Calculated properties

With rVV10, we obtain for ThOHI (R-3m) a K_0 of 47 GPa. Calculations on Ag4Ge2S2Te3Se (P1) with PBEsol yield an average volume per atom of 26.1 Å3/atom. Calculations on In4PbP4Se (R3m, No. 160) with PBEsol (remark: doubtful) yield a harmonic average of the effective mass of holes over crystal directions of 0.253 m0. With r2SCAN, we obtain for ZnCaSbH (P3m1, No. 156) a lattice constant a of 4.333 angstrom, a unit cell dimension c of 4.829 angstrom, a density ρ of 4.827 g/cm³, an average nearest-neighbour interatomic distance of 2.118 angstrom and an average distance between Sb and its 3 nearest neighbours of 2.617 angstrom. With PBEsol, we obtain for InTlRb2O4 (P2/m, No. 10) ((010) in-plane biaxial strain of -1%) an average volume per atom of 15.8 Å3/atom. Calculations on BiGa4Sb3 (P-43m, No. 215) with optB88-vdW yield a density of states within about 0.4 eV of the Fermi energy of 0.077 states/eV per atom and a mixing energy relative to GaSb and GaBi in the F-43m structure of 5.664 meV atom⁻¹. With r2SCAN, we obtain for SnCo (P21/m, No. 11) a density ρ of 9.306 g/cm³, an average nearest-neighbour interatomic distance of 2.497 angstrom, a lattice constant a of 3.507 angstrom, a b lattice parameter of 3.854 angstrom, a unit cell dimension c of 5.008 angstrom and a lattice parameter β (conventional cell) of 110.5 degrees. Calculations on Ca2BaS3 (Immm, No. 71) with DD-RSH-CAM yield a theoretical E_g of 3.50 eV. With PBEsol+U, we obtain for Zn2Ca3Eu (P4mm, No. 99) a net spin moment of 1.21 μB per atom. Calculations on Cd3MnSe4 (P-42m, No. 111) with LDA yield a largest local magnetic moment (spin contribution) of 4.076 μ_B. With HSE06, we obtain for SrZnOTe (P63mc) (-0.75% biaxial strain in the (10-10) plane) a theoretical minimum direct energy gap of 2.928 eV. Calculations on AgNiIr10 (I4/mmm, No. 139) with r2SCAN yield a density of states within about 0.4 eV of the Fermi energy of 0.971 states/eV per atom, a highest phonon frequency at q = 0 for the cell used in the calculation of 222.4 1/cm and a mixing energy relative to Ir5Ni and Ir5Ag in the P4/mmm structure of 40.94 meV atom⁻¹. With PBE0-1/3, we obtain for Al3GaSb3As (Pmm2, No. 25) ((100) in-plane biaxial strain of +1.5%) (remark: without LO-TO splitting) a maximum zone-center phonon frequency (no LO-TO splitting) of 350 1/cm. In experiments on Na3PS4 (P-421c), the highest zone-centre phonon is 570 cm⁻¹ (powder, 100 K, Raman). Calculations on sodium thiophosphate (Pmn21, No. 31) with r2SCAN (remark: without LO-TO splitting) yield a maximum zone-center phonon frequency (no LO-TO splitting) of 560 1/cm. With PBEsol, we obtain for TaW3 (P4/nmm) (remark: without LO-TO splitting) a maximum zone-center phonon frequency (no LO-TO splitting) of 215 1/cm. With MACE-MPA-0 (machine-learned potential), we obtain for AlGaZnS2O2 (C2, No. 5) ((001) in-plane biaxial strain of +1%) an average volume per atom of 17.0 Å3/atom. With r2SCAN, we obtain for ZnRuTi2 (P4/mmm, No. 123) a basal-plane ρλ of 24.71 10⁻¹⁶ Ω m² and a c-axis resistivity–mean free path product of 19.07 10⁻¹⁶ Ω m². Calculations on GaSn2CuO4 (C2/m, No. 12) (+1% axial strain in the [001] direction) with r2SCAN yield an energy relative to the unstrained structure of 0.736 meV atom⁻¹ and a tension-positive uniaxial stress of 1.669 GPa. Calculations on Ga2InP3 (I-4m2, No. 119) with r2SCAN yield a lattice constant a of 3.951 angstrom, a unit cell dimension c of 16.89 angstrom, a density ρ of 4.374 g/cm³, an average nearest-neighbour interatomic distance of 2.401 angstrom, a minimum first-shell coordination distance d_min of In of 2.522 angstrom and a longest In bond length in the first coordination shell of 2.522 angstrom. With GAM, we obtain for ZnHgCd2Se4 (P-4m2, No. 115) a formation energy from the elements of -0.41 eV atom⁻¹. With MACE-MPA-0 (machine-learned potential), we obtain for Zr4CN2O (P2/m, No. 10) (remark: without LO-TO splitting) a maximum zone-center phonon frequency (no LO-TO splitting) of 520 1/cm. Experiment gives YInO3 (P63cm) a volume of 13.86 Å³/atom (diffraction). Calculations on YInO3 (Pnma) with HISS+SOC yield an average volume per atom of 12.7 Å3/atom. Calculations on CrIr3 (Pm-3m) (+0.75% biaxial strain in the (110) plane) with LDA (VWN) yield a net spin moment of 0.29 μB per atom. Calculations on KBiTe2 (R-3m) with HSE06 yield a theoretical minimum direct energy gap of 1.849 eV. With PET-MAD-S 1.6 (machine-learned potential), we obtain for LaPd2Au4 (I4/mmm) an average volume per atom of 19.2 Å3/atom. Calculations on Al5Sb3As2 (Cm, No. 8) ((001) in-plane biaxial strain of +2.25%) with HSEsol yield a theoretical minimum direct energy gap of 1.754 eV. With HSE03+SOC, we obtain for InLa2Si2 (Immm, No. 71) a density of states within about 0.2 eV of the Fermi energy of 0.503 states/eV per atom. With PBEsol+DMFT, we obtain for TaV (P4/nmm, No. 129) (constrained to the VW lattice) a largest long-lived d-shell local moment in the paramagnetic state of 0.321 μ_B, an instantaneous d-shell moment (maximum over sites) of 1.870 μ_B and a QP mass enhancement of 1.208. With PBEsol, we obtain for Ra2Ba4As3I3 (P-1, No. 2) (remark: doubtful) an average electron effective mass of 0.43 m0. Calculations on In4Ca2Si3Ge (Cm, No. 8) with PET-MAD-S 1.6 (machine-learned potential) yield a formation energy from the elements of -0.24 eV atom⁻¹. With HSE06, we obtain for RhAl2In (I-4m2) a formation energy from the elements of -0.35 eV atom⁻¹. Calculations on Ag2Al2Se3Te (C2) with MN15 yield a theoretical E_g of 3.47 eV.